{"formula": "As3 Ca2 Cu4 Pd1", "sg": "P4̄m2, no. 115", "xc": "r2SCAN", "unscreened Drude plasma frequency ħω_p [eV]": 3.41, "minimum principal-axis bare plasma energy ħω_p,min [eV]": 1.69, "lowest plasmon energy [eV]": 14.62, "solar absorptance α_s (opaque) [%]": 51, "T_vis of a 10 nm film [%]": 30, "width of the photon-energy range with hyperbolic dispersion [eV]": 0.05}
{"formula": "CaH2At2", "sg": "C2/m", "xc": "HSE06", "computed direct band gap [eV]": 4.58, "computed E_gap with SO coupling [eV]": 3.38, "computed minimum vertical band gap in the presence of SOC [eV]": 3.58}
{"formula": "Ba2 Hf1 Mn1 Se5", "sg": "Cmc2₁, no. 36", "xc": "r2SCAN+rVV10", "mean atoms-in-molecules (AIM) charge on Ba [e]": 1.44, "mean atoms-in-molecules (AIM) charge on Mn [e]": 1.07, "mean atoms-in-molecules (AIM) charge on Hf [e]": 2.11, "mean atoms-in-molecules (AIM) charge on Se [e]": -1.22}
{"formula": "niobium indium carbide", "sg": "R3̄m, no. 166", "xc": "r2SCAN", "average interband ε₂ between 800 and 2500 nm": 32}
{"formula": "Cl3 Cs1 Pd1", "sg": "Pm3̄m, no. 221", "xc": "r2SCAN+rVV10", "computed direct band gap [eV]": 0.99}
{"formula": "Pd2 Sb1 Sn1", "sg": "Pbcm, no. 57", "xc": "r2SCAN", "CIE 1976 lightness": 85, "CIELAB a*": -2, "CIE 1976 b* coordinate": 9, "C*": 9}
{"formula": "Li1 Na1 S2 Zn1", "sg": "P3m1, no. 156", "measured": "Li1 Na1 S2 Zn1 (alloy, P-3m1): band gap = 3.41 eV (UV-Vis transmission)", "xc": "r2SCAN", "computed direct band gap [eV]": 2.47}
{"formula": "SrCu2(TeO3)2Cl2", "sg": "P21", "xc": "r2SCAN+U", "formation energy per atom [eV per atom]": -1.48}
{"formula": "Cl3 Ga1 Hg1", "sg": "P2₁, no. 4", "xc": "r2SCAN+rVV10", "volume per atom [A^3/atom]": 25.3}
{"formula": "Fr2 Pt3 S4", "sg": "Fmmm, no. 69", "xc": "r2SCAN+rVV10", "formation energy per atom [eV per atom]": -0.85}
{"formula": "O9 Rb2 Si3 Th1", "sg": "P6₃/m, no. 176", "xc": "r2SCAN", "average QTAIM atomic volume of Rb [Å3]": 27.7, "average QTAIM atomic volume of Th [Å3]": 18.4, "average QTAIM atomic volume of Si [Å3]": 2.8, "average QTAIM atomic volume of O [Å3]": 18.2}
{"formula": "Ba1 Ge4 Pd6", "sg": "P6̄m2, no. 187", "xc": "r2SCAN", "electronic density of states at the Fermi level N(E_F) [per eV per atom]": 0.39}